First-principles data

PBEsol+DMFT gives neutral La on the Ca site (LaCa) in cubic CaLaCo4 (#216) (24-atom cell) a largest local d moment surviving at long times in the paramagnet of 0.598 μB and a largest instantaneous d-electron local moment of 1.539 μB.
optB88-vdW predicts that rhombohedral Ti3Nb2Al2C3 (#166) has a D(E) averaged from about 0.4 eV below to about 0.4 eV above E_F of 0.363 states/eV per atom.
DFT (r2SCAN) gives a neutral H-site vacancy (VH) (site 2 of 2) in rhombohedral Na5H4F (#166) (40-atom cell) an avg. 1NN radial relaxation around the defect (+ outward, − inward) of 0.047 angstrom and a maximum host-atom displacement Δr_max of 0.049 angstrom.
optPBE-vdW predicts that a neutral N-site vacancy (VN) in orthorhombic Nb2CN (#36) (32-atom cell, from the pure elements) (remark: doubtful: it includes the strain energy of another functional's geometry) has a formation enthalpy of 3.54 eV.
DFT-PBEsol gives a (100)-oriented tetragonal LaAgCuGe2 surface (#119) (6.4 Å film) an E_surf of 1.37 J/m^2.
DFT (r2SCAN) predicts that a (100)-oriented tetragonal Pd7CuAs2 surface (#139) (7.9 Å film) has a D(E) averaged from about 0.2 eV below to about 0.2 eV above E_F of 0.554 states/eV per atom.
hybrid DFT (HSE06) gives a (010)-oriented monoclinic BiSO3F surface (#11) (14.2 Å film) an EA of 2.81 eV.
hybrid DFT (HSE06) predicts that an In-on-Cd substitution (InCd) (next to 2 S and 2 Se) in orthorhombic Cd5ZnS4Se2 (#25) (1 in 20) has a calculated max. energy gap near E_F of 1.690 eV and a calculated energy separation between the highest filled and lowest empty states of 0.000 eV.
r²SCAN+D3(BJ) gives Mg substituting for Ge in alpha-PbO2-type GeO2 (Pbcn) (1 in 8) a total magnetic moment per cell of 2 μB and a maximum local spin moment of 0.397 μB.
hybrid DFT (HSE06) gives a (11-20)-oriented rhombohedral ordered Cd0.25Zn0.75Te surface (#160) (6.5 Å film) a valence band maximum below the vacuum level of 5.76 eV.
MS-PBEl predicts that triclinic Ti6RuSi11 (#1) (middle pair) (remark: doubtful: it includes the strain energy of another functional's geometry) has a defect–defect interaction energy (negative if attractive) of -0.545 eV.
HISS gives monoclinic Ti3Nb2Ru5 (#10) a calculated E_gap of 0.00 eV.
HSE12s predicts that a (001)-oriented tetragonal YNi4Sn6 surface (#121) (13.9 Å film) (remark: doubtful: it includes the strain energy of another functional's geometry) has an E_surf of 0.71 J/m^2.
DFT (r2SCAN) gives a Zn-on-Ga substitution (ZnGa) (3-fold site) in tetragonal MoGa3 (#136) (1 in 24) a substitution energy of 0.84 eV.
vdW-DF gives K2InTiCl6 (R-3) an atomic volume of 30.5 A^3/atom.
DFT (r2SCAN) gives a (110)-oriented orthorhombic AuCu2Zn surface (#47) (17.4 Å film) a mean nearest-neighbor separation of 2.588 angstrom, a geometric slab thickness excluding atomic radii of 15.55 angstrom and a shortest interatomic contact of 2.553 angstrom.
DFT-PBEsol predicts that a (010)-oriented orthorhombic NbCoAl surface (#62) (3.9 Å film) has a vacuum work function of 4.62 eV.
r²SCAN+rVV10 predicts that 1T-HfSe2 (#164) has a lattice parameter a of 3.757 angstrom and a unit-cell edge length c of 6.245 angstrom. In the lab, HfSe2 (P-3m1) shows a = 3.76 Å (1T, single crystal, 20 K, electron diffraction in EELS spectrometer).
optB88-vdW predicts that orthorhombic ordered MgS0.6Te0.2Se0.2 (#44) has a hole eff. mass (directional harmonic avg.) of 0.390 m0.
PET-MAD-S 1.6 (machine-learned potential) gives a Cu-on-Zn substitution (CuZn) (site 6 of 8) in monoclinic ordered ZnS0.375Te0.625 (#6) (1 in 16) a substitution energy of 1.12 eV.
hybrid DFT (HSE06) gives an In-on-Cd substitution (InCd) (site 1 of 2) in orthorhombic ordered Cd0.75Hg0.25S0.5Te0.5 (#38) (1 in 12) a calculated energy separation between the highest filled and lowest empty states of 0.000 eV.
HSE06+D3(BJ) gives a 2D sheet of monoclinic MgV2Cl6 (#12) (1 layer) (remark: not the ground state; doubtful) a hole eff. mass (directional harmonic avg.) of 4.295 m0.
hybrid DFT (HSE06) predicts that a neutral O-site vacancy (VO) (site 2 of 3) in monoclinic Ru2O5 (#12) (28-atom cell) has a D(E) averaged from about 0.4 eV below to about 0.4 eV above E_F of 0.296 states/eV per atom.
DFT (r2SCAN) gives neutral interstitial Sb (Sb_i) in rhombohedral ordered Ga0.5Al0.5As0.5Sb0.5 (#160) (32-atom cell, from the pure elements) (remark: doubtful) a formation enthalpy of 3.60 eV.